monoclinic ordered Ni₄Sn₀.₅Ge₀.₅ (C2/m), in the Pd₈SnGe lattice; rVV10; net magnetization 0.15 μB per atom
tetragonal FeMnSe₂ (P4̄m2); DFT-LDA; net magnetization 0.83 μB per atom
quaternary Heusler CoFeMnSi; BEEF-vdW; net magnetization 1.00 μB per atom [experimental value: saturation moment per atom 0.925 μB (quaternary Heusler, Y-type (LiMgPdSn))]
monoclinic CdRuSrBaO₆ (Cm); DFT (PBEsol); net magnetization 0.20 μB per atom
rhombohedral Gd₂O₃ (R3̄c); r2SCAN meta-GGA; net magnetization 2.80 μB per atom
monoclinic PtEu₄ (P2/m); AM05+U; net magnetization 5.80 μB per atom
rhombohedral BiEr₂Te (R3̄m), under 1.5 GPa; MS-PBEl; net magnetization 1.31 μB per atom
cubic FeSc (Pm3̄m); r2SCAN meta-GGA; net magnetization 0.76 μB per atom
orthorhombic NiCoSc₄Mg₄ (Cmmm); r2SCAN meta-GGA; net magnetization 0.16 μB per atom
tetragonal Pd₅FeV₂ (I4/mmm), in the Co₂FePd₅ lattice; HSEsol (remark: doubtful: the run may have ended in a false, metastable or unconverged electronic or spin state); net magnetization 0.53 μB per atom
W2Co3Cu (R-3m); HSE06 hybrid DFT; net magnetization 1.15 μB per atom
cubic Co₄NiNb (F4̄3m), in the NbIrCo₄ lattice; r2SCAN+rVV10; net magnetization 1.07 μB per atom